Computed values

Formula, Symmetry, Case, measured, Functional, Remark, Result
Zn6Hf7, "I4/mmm, tetragonal", -, -, r²SCAN, -, incompressibility 123 GPa
Ba2Ca2Bi3, C2/m, -, -, HSE06, -, calculated energy gap 0.86 eV
Cu2GeTeS2, "Cc, monoclinic", -, -, r2SCAN+rVV10, -, formation energy per atom -0.30 eV atom⁻¹
TiGeSi, "Fdd2, orthorhombic", -, -, r²SCAN, -, mean formation energy of a set of vacancies 1.89 eV
Sn4Zr3Er2, "P2_1/c, monoclinic", (001) facet, -, r²SCAN, -, surface energy γ 1.44 J/m2
Rh6AuIn5, Cmmm, -, -, r²SCAN, -, formation energy per atom -0.44 eV atom⁻¹
Sn4AuPb11Te16, "Cm, monoclinic", no spin, -, HSEsol, -, atomic volume 32.7 Å³ per atom
NiSi3P4, "I-42m, tetragonal", -, -, r2SCAN+rVV10, -, crystallographic density D_x 3.22 g cm⁻³; decomposition energy ΔE_d (compound minus competing phases) -18 meV per atom; E_coh per atom 4.50 eV atom⁻¹
Th2PI2, "P-3m1, trigonal", -, -, vdW-DF3-opt2, -, interlayer slip barrier per unit area 1.41 meV Å⁻²; interlayer slip barrier (harder-to-shear interface if there are two) 1.41 meV Å⁻²
RbTmBr4, C2/c, -, -, r2SCAN+rVV10, -, crystallographic density D_x 3.67 g cm⁻³; decomposition energy ΔE_d (compound minus competing phases) 48 meV per atom
D0a Ni3Nb, -, "(102) facet, no spin", -, r²SCAN, -, surface energy γ 2.57 J/m2
RhInO3, "P2_1/c, monoclinic", -, -, r²SCAN, -, formation energy per atom -1.36 eV atom⁻¹
Ga8Ag7TlO16, "P1, triclinic", -, -, r2SCANh, -, magnetic moment 0.00 Bohr magnetons per atom
SnLa2CaO6, "R-3, rhombohedral", -, -, HSE06, -, calculated energy gap 5.78 eV
scheelite-type MoCaO4, "I4_1/a, tetragonal", -, "formation enthalpy = -1541.4 kJ/mol (single crystal, 298 K)", r²SCAN, -, formation energy per atom -2.76 eV atom⁻¹
AlNaSe2, "I4/mcm, tetragonal", -, -, HSE06, -, magnetic moment 0.00 Bohr magnetons per atom
Mo3Ca2O8, "P-1, triclinic", -, -, r2SCAN+U, -, incompressibility 125 GPa
MgTl2SiTe4, "I-42m, tetragonal", -, -, G0W0 with spin-orbit coupling, -, calculated energy gap 1.31 eV
ReTeSe, "F-43m, cubic", -, -, r²SCAN, -, incompressibility 81 GPa
monoclinic InVO4, C2/m, -, -, HSE06, -, static dielectric constant κ 9.7
C2N2S, Cmce, (001) surface, -, r2SCAN+rVV10, -, IP 7.34 eV
Sc3SbTe2, "Immm, orthorhombic", silicon interstitial defect, -, r2SCAN+rVV10, -, binding energy (BE) of one additional Si atom -2.83 eV; volume occupied by a single inserted Si atom 36.4 Å³; Si-induced change in net cell magnetic moment (one atom added) 0.00 μ_B
wurtz-stannite CdAg2SiS4, -, -, "band gap = 2.56 eV (powder, diffuse reflectance)", GLLB-SC, -, calculated GLLB-SC band gap 2.39 eV
Ti2Ta3Mo4, I4/mmm, (105) surface, -, LDA, -, surface energy γ 2.90 J/m2
ReAl7Y24O48, "P1, triclinic", -, -, r²SCAN, -, incompressibility 147 GPa
cuspidine-type Ga2Nd4O9, -, -, -, r²SCAN, -, crystallographic density D_x 6.10 g cm⁻³; decomposition energy ΔE_d (compound minus competing phases) 14 meV per atom
Sn2PdK6, "R-3m, rhombohedral", (01-18) facet, -, r²SCAN, perhaps lowered by a distortion, surface energy γ 0.29 J/m2
Ge2SeS, Pmc21, -, "Ge2SeS (alloy, Pnma): smallest direct gap = 1.38 eV (polarised absorption and photoreflectance)", evGW0 from r2SCAN, -, E_g^dir (evGW₀) 1.79 eV
La2AgIn3, P3m1, -, -, r²SCAN, -, magnetic moment 0.00 Bohr magnetons per atom
beta-K2SO4-type Ba2SiO4, -, -, -, "a calculation of effective masses (r2SCAN on HSE06's structure, without spin-orbit coupling)", -, "DOS effective mass of electrons m_de 0.77 mₑ; m*_DOS,h 9.18 mₑ; average hole effective mass 3.89 mₑ; smallest splitting between the lowest and next conduction bands near the conduction band minimum 0.16 eV; effective electron mass m_n* in the direction of lowest mass 0.63 mₑ; heaviest principal electron mass 1.08 mₑ"
HgAg2GeSeS3, "Cm, monoclinic", -, -, HSE06, -, calculated energy gap 1.04 eV
B2 NiMn, "Pm-3m, cubic", -, -, r²SCAN, -, mean formation energy of a set of vacancies 1.29 eV